Calculated properties

With PET-MAD-S 1.6 (machine-learned potential), we obtain for trigonal Sc2GaN3 (P3m1, no. 156) (P3m1 order with 17% unlike pairs) an atomic volume of 13 A^3/atom.
Calculations on MoSeTe (P-6m2) with rev-vdW-DF2 yield an atomic volume of 23 A^3/atom.
With PET-MAD-S 1.6 (machine-learned potential), we obtain for cubic Na6NI3 (Fm-3m, no. 225) an atomic volume of 30 A^3/atom.
With PET-MAD-S 1.6 (machine-learned potential), we obtain for cubic PbTiO3 (Pm-3m) an atomic volume of 12 A^3/atom. Experiment gives PbTiO3 (P4mm) a volume of 12.67 Å³/atom (158 K, diffraction).
Calculations on monoclinic In3BAs4 (Pm, no. 6) (+3% uniaxial strain along [010]) with LDA yield an atomic volume of 24 A^3/atom.
With GFN1-xTB (tight binding), we obtain for orthorhombic Co3NiSi8 (Cmmm, no. 65) (+2% uniaxial strain along [010]) an atomic volume of 14 A^3/atom.
With SevenNet-l3i5 (machine-learned potential), we obtain for Co4GeSi3 (P21) an atomic volume of 11 A^3/atom.
With SevenNet-l3i5 (machine-learned potential), we obtain for GaB3P2Sb2 (R3m) an atomic volume of 17 A^3/atom.
Calculations on hexagonal SiGe (P63/mmc, no. 194) with r2SCAN yield an atomic volume of 18 A^3/atom.
Calculations on tetragonal Pb2CuTeO6 (I4/m, no. 87) (-1% biaxial strain in the (001) plane) with r2SCAN+rVV10 yield an atomic volume of 13 A^3/atom.
With PET-OMAD-S (machine-learned potential), we obtain for trigonal CdHgTe2 (P3m1, no. 156) (+1% uniaxial strain along [11-20]) an atomic volume of 35 A^3/atom.
Calculations on MgZn3S4 (Cm) with PBE yield an atomic volume of 21 A^3/atom.
Calculations on tetragonal TlPbClI2 (P4/mmm, no. 123) (at 4.5 GPa) with PET-MAD-S 1.6 (machine-learned potential) yield an atomic volume of 38 A^3/atom.
Calculations on rhombohedral WTe2 (R3m, no. 160) with r2SCAN+rVV10 yield an atomic volume of 26 A^3/atom.
With rSCAN, we obtain for cubic RuNiSi (F-43m, no. 216) an atomic volume of 14 A^3/atom.
Calculations on CsI (Fm-3m) with PBE+D3(BJ)+SOC yield an atomic volume of 57 A^3/atom. In the lab, CsI (Pm-3m) shows a volume of 47.62 Å³/atom (diffraction).